When the GaPd$_{5}$Co$_{2}$S$_{2}$ (001) surface (space group I4/mmm, No. 139) is calculated with r2SCAN, the specific surface energy is 0.85 J/m^2. When HgZnF4 (space group P2/c) is calculated with r2SCAN, the ρ is 7.21 g/cm3, the energy relative to competing phases is 21 meV atom⁻¹ and the cohesion energy is 2.96 eV atom⁻¹. We ran r2SCAN on NiLa$_{3}$Ge$_{2}$ (space group Pnma, No. 62) and found that its mean atomic volume is 26.3 Å³/atom. When YFeNi2Ge2 (space group P-3m1) is calculated with r2SCAN, the mean atomic volume is 15.4 Å³/atom. When Sc2Mn5 (space group C2) is calculated with r2SCAN, the heat of formation is -0.11 eV atom⁻¹. We ran r2SCAN on Fe$_{3}$WC (space group P4/mmm, No. 123) and found that its r2SCAN saturation magnetization μ_0M_s is 0.00 T. We ran r2SCAN+U on orthorhombic V$_{2}$Mn$_{3}$O$_{8}$ and found that its heat of formation is -2.30 eV atom⁻¹. We ran r2SCAN on TiZr$_{2}$O$_{6}$ (space group P-1, No. 2) and found that its ρ is 4.51 g/cm3, its energy relative to competing phases is 55 meV atom⁻¹ and its cohesion energy is 7.23 eV atom⁻¹. When AlMgLuLa (space group F-43m, No. 216) is calculated with r2SCAN, the ρ is 5.84 g/cm3, the energy relative to competing phases is 36 meV atom⁻¹, the cohesion energy is 3.65 eV atom⁻¹ and the N(E$_{F}$) is 0.58 per eV per atom. As measured, FeTe2 (Pnnm) has a volume of 21.44 Å³/atom (diffraction). We ran r2SCAN on FeTe2 (space group Pa-3) and found that its mean atomic volume is 24.7 Å³/atom. We ran r2SCAN+U on NiZn$_{3}$O$_{4}$ (space group Cm, No. 8) and found that its compression modulus is 131 GPa. We ran r2SCAN on Zn$_{2}$SrTe$_{2}$O$_{7}$ (space group C2, No. 5) and found that its mean atomic volume is 15.7 Å³/atom. When VAg$_{3}$O$_{4}$ (space group Pnma, No. 62) (spin polarization neglected) is calculated with r2SCAN, the heat of formation is -1.20 eV atom⁻¹. We ran r2SCAN+rVV10 on the SnHgBaTe$_{4}$ (101) surface (space group Fdd2, No. 43) and found that its specific surface energy is 0.45 J/m^2. We ran r2SCAN on Mn$_{2}$Mg$_{3}$N$_{4}$ (space group Pnma, No. 62) and found that its largest atom-resolved magnetic moment is 3.13 μ_B, its saturation magnetic polarisation J$_{s}$ is 0.00 T and its ferromagnetic stabilization energy relative to the lowest competing magnetic order is -152 meV per magnetic atom. When the (011) surface of Sr2CdAs2 (space group Cmc21) is calculated with r2SCAN+rVV10, the specific surface energy is 0.85 J/m^2. When CoCa$_{2}$H$_{4}$ (space group I4/mmm, No. 139) is calculated with r2SCAN, the mean atomic volume is 12.6 Å³/atom. We ran HSE06 on CsNaPbF6 (space group P312) and found that its calculated bandgap is 5.75 eV. When Cu7O4(AsO4)2 (space group P-1) is calculated with HSE06, the calculated bandgap is 2.13 eV. We ran r2SCAN+DMFT at 600 K with a fixed double counting on Ru$_{4}$Co$_{3}$KO$_{12}$ (space group Im-3, No. 204) (double counting: fixed, kelvin: 600) and found that its relative DMFT spectral weight of the magnetic ions at the poorer gap edge (taken as 0 for no gap or a gap set by a wide band) is 0.00 %. We ran r2SCAN on La3Ni26 (space group P-3m1) (remark: the magnetic order is undecided) and found that its total magnetic moment per atom is 0.45 Bohr magnetons per atom. We ran PBEsol on the ordered Zr$_{0.25}$Ti$_{0.75}$Mn$_{2}$ (01-13) surface (space group P3m1, No. 156) (spin polarization neglected) and found that its specific surface energy is 3.10 J/m^2. When TiMn$_{2}$O$_{5}$ (space group Cc, No. 9) is calculated with r2SCAN+U, the rigidity modulus is 57 GPa and the Young's modulus of elasticity is 155 GPa. When Hg2Zn3O5 (space group Pc) is calculated with r2SCAN+rVV10, the heat of formation is -1.15 eV atom⁻¹. We ran diffusion Monte Carlo on cohesion (with LDA's fixed nodes) on Sr2Al2SiO7 (space group P21) and found that its E$_{coh}$ (DMC) is 6.33 eV atom⁻¹. When V$_{3}$Ti$_{2}$N$_{5}$ (space group C2/m, No. 12) (double counting: following, bands: r2scan, kelvin: 600) is calculated with r2SCAN+DMFT at 600 K, paramagnetic, the DMFT spectral gap in the paramagnetic state is 0.0 eV. We ran r2SCAN on NiLaB (space group Pbam, No. 55) and found that its ρ is 6.91 g/cm3, its energy relative to competing phases is 149 meV atom⁻¹, its cohesion energy is 5.21 eV atom⁻¹ and its N(E$_{F}$) is 0.51 per eV per atom. We ran PBEsol+DMFT at 600 K with a fixed double counting, paramagnetic on Co$_{7}$H (space group R-3m, No. 166) and found that its DMFT spectral gap in the paramagnetic state is 0.0 eV, its mass renormalisation factor within DMFT is 2.10, its DMFT Sommerfeld coefficient per mole of formula units is 94.8 mJ/(mol K²), its maximum root-mean-square z component of the instantaneous local moment in DMFT is 1.63 μ_B and its largest dynamically screened local magnetic moment along a single axis in the paramagnetic phase (DMFT) is 0.80 μ_B. We ran r2SCAN+rVV10 on MgSb$_{2}$SiTe$_{6}$ (space group P-1, No. 2) (spin polarization neglected) and found that its mean atomic volume is 33.3 Å³/atom. We ran r2SCAN on In$_{3}$YO$_{6}$ (space group P1, No. 1) and found that its total magnetic moment per atom is 0.00 Bohr magnetons per atom. We ran r2SCAN on SnIn$_{2}$SrN$_{4}$ (space group P3$_{1}$21, No. 152) and found that its heat of formation is -0.24 eV atom⁻¹. When CaLi$_{2}$B$_{6}$Te$_{2}$ (space group Aea2, No. 41) is calculated with HSE06, the calculated direct gap E$_{g}$^dir is 0.68 eV.